First-principles data

At the optB86b-vdW level, Pb5As2 (space group R-3m) shows a volume per atom of 28.6 A^3/atom. According to HSE06+D3, GaS (space group P2/m) has a volume per atom of 21.2 A^3/atom. In the lab, GaS (P63/mmc) shows a volume of 21.57 Å³/atom (diffraction). At the DFT (PBEsol) level, Y2AlSi (space group Amm2) shows a volume per atom of 22.8 A^3/atom. According to r2SCAN meta-GGA, GeNbOBr₅ (space group Cm) has a volume per atom of 31.2 A^3/atom. According to r2SCAN meta-GGA, Pd₂Cu₁₁Zn₇ (space group I4/mmm) has a volume per atom of 12.5 A^3/atom. At the HSE06 hybrid DFT level, AgCuPa₂N₄ (space group P6̄m2) shows a volume per atom of 16.4 A^3/atom. According to r2SCAN+rVV10, Sr₃YO₄ (space group P2/c) has a volume per atom of 15.9 A^3/atom. At the HSE06 hybrid DFT level, Tl₂LuSc₅Te₁₀ (space group C2/m) shows a volume per atom of 33.3 A^3/atom. According to r2SCAN+rVV10, CsDyZnTe3 (space group Cmcm) has a volume per atom of 35.4 A^3/atom. In the lab, it shows a volume of 35.46 Å³/atom (153 K, diffraction). According to HSE06+D3, Y3AlS6 (space group Cmc21) has a volume per atom of 21.8 A^3/atom. According to r2SCAN meta-GGA, Ti₄VC₅ (space group C2/m) has a volume per atom of 9.8 A^3/atom. According to HSE06+D3, cyclodecasulfur (S) has a volume per atom of 24.6 A^3/atom. Experimentally, S (Fddd) has a volume of 25.76 Å³/atom (298 K, diffraction). According to HSE06+D3, BeSiS₃ (space group Cmc2₁) has a volume per atom of 17.3 A^3/atom. According to r2SCAN meta-GGA, TaNb₂Ga (space group P4₂/mmc) has a volume per atom of 17.2 A^3/atom. According to r2SCAN meta-GGA, Re4Ge2Si5 (space group P-4c2) has a volume per atom of 14.1 A^3/atom. At the HSE06+D3 level, LiAlP₂Se₆ (space group P3̄1c) shows a volume per atom of 21.5 A^3/atom. According to r2SCAN meta-GGA, Cs3Li2ScF8 (space group P-3m1) has a volume per atom of 17.9 A^3/atom. At the r2SCAN+rVV10 level, SnSe2 (space group P42/nmc) shows a volume per atom of 29.3 A^3/atom. When SnSe2 (P-3m1) is measured, the volume is 25.74 Å³/atom (diffraction). According to r2SCAN+U, CrRhF₆ (space group R3̄) has a volume per atom of 11.6 A^3/atom. According to r2SCAN meta-GGA, half-Heusler TiIrSn has a volume per atom of 19.6 A^3/atom. At the r2SCAN meta-GGA level, Y₃N₂Te (space group P6₃/mmc) shows a volume per atom of 18.7 A^3/atom. At the r2SCAN+U level, brannerite-type MgV2O6 (space group C2/m) shows a volume per atom of 11.2 A^3/atom. As measured, MgV2O6 (C2/m) has a volume of 11.28 Å³/atom (diffraction). According to r2SCAN meta-GGA, ThPo₇O₁₆ (space group Fm3̄m) has a volume per atom of 13.6 A^3/atom. At the HSE06 hybrid DFT level, InSiAsO₆ (space group P3̄1c) shows a volume per atom of 9.9 A^3/atom.